First-principles data

LAK predicts that Ru6GaGe [P-6m2] (remark: doubtful: the average over energy may be far from the value at the Fermi level itself, and can even change the other way) has an average DOS within approximately ±0.4 eV of the Fermi level of 1.304 states/eV per atom.

HISS gives the ZrAuGa(11-20) surface [P-6m2] (slab thickness = 6.5 Å) an average DOS within approximately ±0.2 eV of the Fermi level of 0.531 states/eV per atom.

HISS gives the (10-11) surface of CoCu [R-3m] (8.5 Å film) a work function of 4.47 eV.

r²SCAN+rVV10 predicts that an atomically thin sheet of tungstenite (WS2) [P6_3/mmc] (4L) has an ionization energy of 5.31 eV. As measured, WS2 (R3m) has an ionisation energy of 5.74 eV (film, 1 layer).

PBEsol predicts that the (11-20) surface of Mg3La2Zn3 [R3m] (12.5 Å film) has a work function of 3.52 eV.

PBEsol+SOC predicts that the PuPd2Si2(100) surface [I4/mmm] (slab thickness = 8.1 Å) (remark: not the ground state) has a net spin moment of 1.02 μB per atom.

mBEEF predicts that Zr2B [C2/m] has a calculated bandgap energy of 0.00 eV.

r2SCAN gives the Ni_{Zn} defect (14-fold site) in LaPd4Zn8 [C2/m] (on 1 of 16 sublattice sites) a lattice parameter along the a axis of 10.19 Å, a length of lattice vector b of 8.791 Å, a c of 5.461 Å and a change in average atomic volume of -0.720 %.

HSE06 gives ordered GaP0.8Sb0.2 [Cm] a calculated direct gap E_g,dir of 1.544 eV.

PBEsol predicts that a neutral Sn vacancy (8-fold site) in BaPdSn3 [I4mm] (25-atom cell) has an average DOS within approximately ±0.4 eV of the Fermi level of 0.408 states/eV per atom.

EV93 predicts that Sr3TiRuO7 [I4mm] has an average DOS within approximately ±0.4 eV of the Fermi level of 0.259 states/eV per atom and a maximum spin magnetic moment on a single atom of 0.939 Bohr magnetons.

HSE06 predicts that the neutral O_{i} defect in PbPo [Fm-3m] (in the polonium-rich limit, using a cell of 32 atoms) (remark: doubtful: it includes the strain energy of another functional's geometry) has a defect formation enthalpy ΔH_f of 0.45 eV.

r2SCAN predicts that the LuBiO2(11-20) surface [R-3m] (slab thickness = 3.4 Å) has a mean distance to the closest neighbouring atom of 2.131 Å, a slab thickness d between the centres of the outermost atoms of 1.873 Å and a shortest interatomic distance of 2.061 Å.

rev-vdW-DF2 gives WSSe [Pm] a calculated direct gap E_g,dir of 1.476 eV. Experimentally, WSSe (alloy, P63/mmc) has an optical gap of 1.77 eV (1 layer, micro-photoluminescence peak).

WC predicts that Mn2IrRh2PtAl2 [P-4m2] has an average DOS within approximately ±0.4 eV of the Fermi level of 0.384 states/eV per atom, a spin polarisation of the electronic states near the Fermi level of 41.60 % and a maximum spin magnetic moment on a single atom of 3.543 Bohr magnetons.

HSE06 predicts that La4Au2Ag3 [P-3m1] has an average DOS within approximately ±0.2 eV of the Fermi level of 0.623 states/eV per atom.